Simulation summary

[GGA-PBEsol] Ti2Al2C3 (C2/m): electronic density of states near the Fermi level (within about 0.2 eV) = 0.384 states/eV per atom
[PET-MAD-S 1.6 (machine-learned potential)] K2AuGaF6 (C2/m): formation energy = -2.54 eV per atom
[GGA-PBEsol] Ta2SnO6 (C2/c), P = 10 GPa: hole effective mass (harmonic mean over directions) = 1.044 mₑ
[GGA-PBEsol] Sr4PBiS (I4mm), at 3 GPa: hole effective mass (harmonic mean over directions) = 0.484 mₑ
[WC] NiAg8 (I4/mmm), shear strain of +2.25% between the [001] and [100] directions (remark: doubtful: the k-mesh, or the interpolation on it, may be too coarse): electronic density of states near the Fermi level (within about 0.2 eV) = 0.344 states/eV per atom
[PET-OMat-S (machine-learned potential)] ZrCu4Mg (F-43m): lowest optical-branch frequency at the BZ center (negative for an imaginary mode) = 104.2 1/cm
[PET-OMat-S (machine-learned potential)] SmInTe2 (R-3m): lowest optical-branch frequency at the BZ center (negative for an imaginary mode) = 48.94 1/cm
[r²SCAN] BaNbSbO6 (P312): effective mass of electrons = 0.71 mₑ
[SevenNet-l3i5 (machine-learned potential)] NbRhCu4 (F-43m): V/N = 12.9 Å3/atom
[HSE06@PBE] In3Ga2AlP6 (Pm), P = 3 GPa: calculated Eg = 2.08 eV
[HSEsol] MnFe2PdNi2 (P4mm) (remark: doubtful: it relaxed to a cell whose proportions differ from the given one's by over 8%): calculated Eg = 0.00 eV
[rev-vdW-DF2] 1T-VTe2, under uniaxial strain of -0.5% in the [0001] direction: mean ε_trans = 0.105 %
[HSE06+D3] SiSe2 (I4/mcm): c-axis length = 5.898 angstrom, density = 3.136 g/cm³, average nearest-neighbor distance = 2.275 angstrom [expt.: SiSe2 (phase not stated): density = 3.665 g/cm³]
[HSE06+BSE] PtPbH6 (R-3m): BSE refractive index at 589 nm = 3.001
[r2SCAN+D3(BJ)] Te3Se4 (C2/m): lattice parameter a = 12.74 angstrom, lattice parameter b = 3.868 angstrom, c-axis length = 9.315 angstrom, density = 5.533 g/cm³, average nearest-neighbor distance = 2.706 angstrom, β (conventional cell) = 114.0 °
[MACE-MPA-0 (machine-learned potential)] SrPt4Sb6 (C2/c) (remark: without LO-TO splitting): highest optical phonon frequency at Γ = 182 1/cm
[MS-PBEl] V6Ru7 (R-3m): electronic density of states near the Fermi level (within about 0.4 eV) = 1.067 states/eV per atom
[DD-RSH-CAM] N2O (Pnma): calculated minimum direct energy gap = 11.42 eV
[LDA] Pt2Ni3B2 (C2/m), P = 1.5 GPa: electronic density of states near the Fermi level (within about 0.2 eV) = 0.481 states/eV per atom
[HISS] CaFeIrGe2 (I-4m2), -0.75% biaxial strain in the (100) plane: net spin moment = 0.67 μ_B/atom
[PET-OMat-S (machine-learned potential)] ordered Mo0.5W0.5Ir2Al (P4/mmm): formation energy = -0.62 eV per atom
[HSE06] Ta3VO8 (I-42m): net spin moment = 0.33 μ_B/atom
[HSE06] Na2LaYSe4 (P2/m): V/N = 27.1 Å3/atom
[LDA] C5H4N2O3S2 (P-1), P = 1 GPa: calculated Eg = 2.11 eV
[r²SCAN] ψ-Au3In2: lattice parameter a = 4.625 angstrom, c-axis length = 5.743 angstrom, density = 12.81 g/cm³, average nearest-neighbor distance = 2.796 angstrom, minimum pair distance r_min around Au sites = 2.772 angstrom [expt.: a = 4.537, c = 5.659 Å (X-ray diffraction)]
[SevenNet-0 (machine-learned potential)] Cs2PbGe2Te4 (C2/m) (remark: doubtful: it relaxed to a cell whose proportions differ from the given one's by over 8%): formation energy = -0.56 eV per atom
[GAM] K3TeO3F3 (R3): calculated Eg = 2.56 eV
[GGA-PBEsol] YSc2In2N5 (R3m): hole effective mass (harmonic mean over directions) = 0.410 mₑ
[SevenNet-0 (machine-learned potential)] In2AlP3 (Cm): V/N = 24.3 Å3/atom
[HSE06] Pb2ZrSnO6 (Pmm2), (001) plane strained biaxially by +2%: calculated Eg = 3.86 eV
[r²SCAN] Sc2IrAgAl4 (Amm2), (010) plane strained biaxially by -0.5%: longest Sc–X distance (X = first-shell neighbor) = 3.276 angstrom, out-of-plane strain normal to (010) = 0.407 %
[GGA-PBEsol] LiTlGeF6 (F-43m): formation energy = -2.46 eV per atom